optPBE-vdW predicts that the (0001) face of cobalt (Co) (space group P6/mmm, no. 191) (6.4 Å thick film) has a WF of 5.0 eV. Experiment gives Co (hcp, P63/mmc) a work function of 5.1 eV ((0001) face, 300 K, photoemission).